Calculated properties

Ge4TeSSe6 (space group P3m1); DFT (LDA); atomic volume 21.7 A^3/atom
CoPdPt2N (space group P4/mmm); MACE-MPA-0 (machine-learned potential); E_f 0.28 eV per atom
SrCaZnTe3 (space group Cmcm); hybrid DFT (HSE06); atomic volume 32.2 A^3/atom
WVCSi (space group Pmm2); r2SCAN+SOC; DOS near E_F (about ±0.2 eV) 0.537 states/eV per atom; ⟨v_F⟩ 2.819 10⁵ m/s
Ta5Ni2 (space group I4/mmm), on the lattice of Ta5Pd2; DFT (PBEsol) (remark: without LO-TO splitting); highest Γ-point phonon frequency 190 cm-1
HfPdAl2 (space group P4/mmm); SevenNet-0 (machine-learned potential); Hill shear modulus 46.02 GPa; isotropic Young's modulus in the Voigt–Reuss–Hill (VRH) scheme 123.7 GPa; elastic modulus C11 171.0 GPa; elastic modulus C12 109.0 GPa; elastic modulus C13 114.4 GPa; elastic modulus C33 169.7 GPa
RbLiZnF6 (space group P312), -1.5% uniaxial strain along [0001]; DFT (PBEsol) (remark: doubtful: the average over energy may be far from the value at the Fermi level itself, and can even change the other way); DOS near E_F (about ±0.2 eV) 1.251 states/eV per atom
TiZr2N3 (space group P6_3/mmc); hybrid DFT (HSE06) (remark: doubtful: it includes the strain energy of another functional's geometry); E_f -1.63 eV per atom
Ru5Rh3 (space group Amm2); hybrid DFT (HSE06); atomic volume 13.3 A^3/atom
Ru3Pt2Ni (space group P4/mmm), -0.75% biaxial strain in the (100) plane; hybrid DFT (HSE06); theoretical band gap 0.00 eV
Ru2PdSi2 (space group P4/mbm); SevenNet-0 (machine-learned potential); wavenumber of the lowest-lying optical phonon at the Brillouin zone centre (negative if imaginary) 59.59 cm-1
LaHgAsO (space group P4/nmm); DFT (LDA); wavenumber of the lowest-lying optical phonon at the Brillouin zone centre (negative if imaginary) 39.56 cm-1
Mo4AlGeC2 (space group P-6m2); DFT (PBEsol); atomic volume 13.1 A^3/atom
TaIr2Cu (space group I4/mmm); PET-MAD-S 1.6 (machine-learned potential); Hill shear modulus 85.22 GPa; isotropic Young's modulus in the Voigt–Reuss–Hill (VRH) scheme 227.9 GPa; elastic modulus C11 290.3 GPa; elastic modulus C12 201.4 GPa; elastic modulus C13 207.5 GPa; elastic modulus C33 286.4 GPa
Ca3N2 (space group P-3m1); DFT (PBEsol); theoretical direct band gap 2.106 eV; vs measured: Ca3N2 (α, anti-bixbyite, Ia-3): band gap 1.55 eV
PdV2O6 (space group P-1), on the lattice of CuV2O6; DFT (r2SCAN) (remark: without LO-TO splitting); highest Γ-point phonon frequency 930 cm-1
FrAgCu2Se2 (space group C2/m), +1% biaxial strain in the (010) plane; r2SCAN+D3(BJ); atomic volume 31.4 A^3/atom
B33 HfPt; DFT (PBEsol); E_f -1.11 eV per atom; vs measured: formation enthalpy -226 kJ/mol (experimental value quoted from Gachon et al.)
YNbO4 (space group C2/m); DFT (r2SCAN); electron band mass 1.25 m₀
LaCoNiAs2 (space group I-4m2), -3% uniaxial strain along [001], other dimensions held; hybrid DFT (HSE06); magnetic moment 0.41 μB/atom
Cs2Rb2OAt2 (space group I4/mmm); hybrid DFT (HSE06); bulk modulus K 10 GPa
CaBi2O6 (space group P-31m), +0.5% biaxial strain in the (0001) plane; DSH; theoretical direct band gap 4.164 eV
GaAlPAs (space group R3m); PET-OMAD-S (machine-learned potential); atomic volume 21.5 A^3/atom
Ti2Bi5S12 (space group C2/m); DFT (PBEsol); theoretical band gap 0.00 eV